formula  space group  method  result  expt.
GaS  C2/m  r2SCAN+rVV10  calculated direct band gap 2.23 eV  GaS (P63/mmc): smallest direct gap = 2.79 eV (powder, diffuse reflectance)
Ca$_{4}$Y$_{2}$GeSe$_{5}$  C2/m, #12  hybrid DFT (HSE06)  calculated direct band gap 0.87 eV; bandgap calculated with spin–orbit coupling (SOC) 0.68 eV  -